Task: estimate the r²SCAN result for intermetallic AuCu4MgZn3 (Fmm2).
Answer: volume per atom 14 Å³/atom

Task: estimate the GGA-PBEsol result for ordered Mg0.2Cd0.8S (R3m).
Answer: volume per atom 24 Å³/atom

Task: estimate the HSE result for intermetallic V6WMn (P4/mmm).
Answer: volume per atom 13 Å³/atom

Q: What does GGA-PBEsol give for intermetallic Rh3Sn (Pm-3m)?
A: The volume per atom is 15 Å³/atom.

Q: What does LDA give for Y3MnAl3Si2 (yttrium manganese aluminum silicide) (P-62m) (remark: not the ground state)?
A: The volume per atom is 18 Å³/atom.

Task: estimate the r²SCAN result for CsKAcBiTe4 (P2/m).
Answer: volume per atom 43 Å³/atom

Q: What does optB88-vdW give for BiO6PbSb (P312)?
A: The volume per atom is 16 Å³/atom.

Q: What does GGA-PBEsol give for Ba2Sr2Se3Te (I4/mmm)?
A: The volume per atom is 35 Å³/atom.

Task: estimate the HSE result for ZnBi2O6 (P-31m).
Answer: volume per atom 13 Å³/atom

Task: estimate the AM05 result for AlGa2NiRu2Ti3 (Amm2).
Answer: volume per atom 14 Å³/atom

Q: What does Stillinger-Weber (force field) give for CdS4TeZn4 (C2)?
A: The volume per atom is 22 Å³/atom.

Q: What does MACE-MPA-0 (machine-learned potential) give for Ba2CdBi2 (Cmc21)?
A: The volume per atom is 41 Å³/atom.

Task: estimate the MACE-MPA-0 (machine-learned potential) result for intermetallic TaTiNbMo5 (Fmm2).
Answer: volume per atom 16 Å³/atom

Q: What does PET-MAD-S 1.6 (machine-learned potential) give for BaRhCuSn2 (F222)?
A: The volume per atom is 24 Å³/atom.

Q: What does GGA-PBEsol give for O6Se2Te (P21/c)?
A: The volume per atom is 17 Å³/atom.

Q: What does r²SCAN give for intermetallic V2Ni13 (P-1)?
A: The volume per atom is 11 Å³/atom.

Task: estimate the PET-OMat-S (machine-learned potential) result for intermetallic CoNiCu3 (Cm).
Answer: volume per atom 11 Å³/atom

Q: What does r²SCAN give for intermetallic Sc2AgGa2 (P4/mbm)?
A: The volume per atom is 19 Å³/atom.

In experiments on Sb2Se3 (Pnma), the volume is 27.09 Å³/atom (diffraction).
Q: What does r²SCAN give for Sb2Se3 (P21/m)?
A: The volume per atom is 30 Å³/atom.

Q: What does GGA-PBEsol give for IrAlF6 (iridium aluminum fluoride) (R-3)?
A: The volume per atom is 11 Å³/atom.

Q: What does GGA-PBEsol give for intermetallic Ba6Mg2In (Fmmm)?
A: The volume per atom is 45 Å³/atom.

Q: What does HSE give for BaLaAs (barium lanthanum arsenide) (Fmmm)?
A: The volume per atom is 34 Å³/atom.

Task: estimate the r²SCAN result for manganese mononitride (I4/m).
Answer: volume per atom 11 Å³/atom

Q: What does r²SCAN give for Cs3RbPd2H8 (cesium rubidium palladium hydride) (P-4)?
A: The volume per atom is 24 Å³/atom.

Q: What does r2SCAN+D3(BJ) give for intermetallic Ba5Mg (C2/m)?
A: The volume per atom is 56 Å³/atom.

Task: estimate the SOGGA11 result for Pt7Cu2 (P-31m).
Answer: volume per atom 15 Å³/atom

Q: What does r²SCAN give for HfMoO5 (hafnium molybdenum oxide) (C2/c)?
A: The volume per atom is 16 Å³/atom.

Q: What does PET-OMAD-S (machine-learned potential) give for ZrAlNb2C3 (Cm)?
A: The volume per atom is 13 Å³/atom.

Q: What does r²SCAN give for intermetallic Cu2NiAg3Al2 (Pm)?
A: The volume per atom is 14 Å³/atom.

Q: What does MACE-MPA-0 (machine-learned potential) give for Ta3NbRh12 (Im-3m)?
A: The volume per atom is 15 Å³/atom.

Task: estimate the BEEF-vdW result for MgNi4Ag4 (I4/mmm).
Answer: volume per atom 15 Å³/atom

Task: estimate the PET-OMat-S (machine-learned potential) result for intermetallic Ba4Sn2Bi5 (P2/m).
Answer: volume per atom 39 Å³/atom